Simulation summary

Bi$_6$SeO$_{12}$ (R$\bar{3}$, #148) by G0W0 from r2SCAN -> quasi-particle gap from single-shot GW 3.22 eV
InGeTe$_3$ (R$\bar{3}$, #148) by G0W0 from r2SCAN -> quasi-particle gap from single-shot GW 1.08 eV
Ca3Ti2O7 (I4/mmm), atoms: as cut by G0W0 from r2SCAN -> quasi-particle gap from single-shot GW 3.91 eV; vs measured: Ca3Ti2O7 (Cmc21): band gap = 3.94 eV (single crystal, 300 K, optical absorption)
zircon-type VScO$_4$ (I4$_1$/amd, #141) by G0W0 from r2SCAN -> quasi-particle gap from single-shot GW 4.69 eV; vs measured: optical gap = 3.49 eV (77 K, lowest band of the luminescence excitation spectrum)
Pb$_3$As$_2$O$_8$ (P2$_1$/c, #14) by G0W0 from r2SCAN -> quasi-particle gap from single-shot GW 5.39 eV
Sr2PbO4 (Pbam) by G0W0 from r2SCAN -> quasi-particle gap from single-shot GW 3.01 eV; vs measured: band gap = 1.75 eV (orthorhombic Pbam, powder, 300 K, UV-Vis diffuse reflectance)
ErOHSe (P2$_1$/m, #11) by G0W0 from r2SCAN (remark: 4f levels left out) -> quasi-particle gap from single-shot GW 3.88 eV
Ge$_3$TeSe$_2$ (P3m1, #156) by G0W0 from r2SCAN -> quasi-particle gap from single-shot GW 0.76 eV
Ca$_2$P$_2$Se$_6$ (P2$_1$/c, #14) by G0W0 from r2SCAN -> quasi-particle gap from single-shot GW 3.65 eV
CaSeO$_3$ (P2$_1$/c, #14) by G0W0 from r2SCAN -> quasi-particle gap from single-shot GW 7.02 eV
HgBiCsTe$_3$ (Cmcm, #63), atoms: as cut, against: water by G0W0 from r2SCAN -> quasi-particle gap from single-shot GW 1.22 eV
Cs2(OH)Cl (P21/m) by G0W0 from r2SCAN -> quasi-particle gap from single-shot GW 6.61 eV
Ra2WO5 (Pnma) by G0W0 from r2SCAN -> quasi-particle gap from single-shot GW 4.63 eV
antifluorite Be$_2$C by G0W0 from r2SCAN -> quasi-particle gap from single-shot GW 2.21 eV
CdCs$_2$Se$_2$ (Ibam, #72) by G0W0 from r2SCAN -> quasi-particle gap from single-shot GW 3.60 eV
Pb$_2$SrBaO$_6$ (Pmc2$_1$, #26) by G0W0 from r2SCAN -> quasi-particle gap from single-shot GW 1.31 eV
GaP, atoms: as cut by G0W0 from r2SCAN -> quasi-particle gap from single-shot GW 2.40 eV; vs measured: band gap = 2.26 eV (zinc blende, indirect)
orthorhombic MgB$_{12}$C$_2$, atoms: as cut by G0W0 from r2SCAN -> quasi-particle gap from single-shot GW 3.18 eV
AlScO$_3$ perovskite (Pnma, #62) by G0W0 from r2SCAN -> quasi-particle gap from single-shot GW 7.69 eV
Hg4I7Br (P-1) by G0W0 from r2SCAN -> quasi-particle gap from single-shot GW 2.53 eV
ordered Sb$_2$Te$_{1.5}$Se$_{1.5}$ (Cm, #8) by G0W0 from r2SCAN -> quasi-particle gap from single-shot GW 0.05 eV; vs measured: Sb2Te1.5Se1.5 (alloy): optical gap = 0.09 eV (optical properties)
ordered ZrSe$_{1.5}$S$_{1.5}$ (Pm, #6) by G0W0 from r2SCAN -> quasi-particle gap from single-shot GW 1.58 eV
LiTaF6 (R-3) by G0W0 from r2SCAN -> quasi-particle gap from single-shot GW 11.14 eV
Ta$_2$Ba$_4$O$_9$ (P6$_3$/m, #176) by G0W0 from r2SCAN -> quasi-particle gap from single-shot GW 6.20 eV
chalcopyrite MgGeP$_2$ by G0W0 from r2SCAN -> quasi-particle gap from single-shot GW 2.31 eV; vs measured: MgGeP2 (sphalerite, F-43m): band gap = 2.0 eV
TbSeBr (Pmmn, #59) by G0W0 from r2SCAN (remark: 4f levels left out) -> quasi-particle gap from single-shot GW 4.03 eV
Li2Tl2GeTe4 (Ibam), atoms: as cut by G0W0 from r2SCAN -> quasi-particle gap from single-shot GW 1.22 eV
Al$_4$CdP$_4$Se (R3m, #160) by G0W0 from r2SCAN -> quasi-particle gap from single-shot GW 2.66 eV
Ba5Bi5O13 (C2) by G0W0 from r2SCAN -> quasi-particle gap from single-shot GW 0.95 eV
Al$_4$CdSb$_4$S (R3m, #160) by G0W0 from r2SCAN -> quasi-particle gap from single-shot GW 1.56 eV
BaAlH5 (Pna21) by G0W0 from r2SCAN -> quasi-particle gap from single-shot GW 4.72 eV
Sr3(BO3)2 (R-3c) by G0W0 from r2SCAN -> quasi-particle gap from single-shot GW 7.51 eV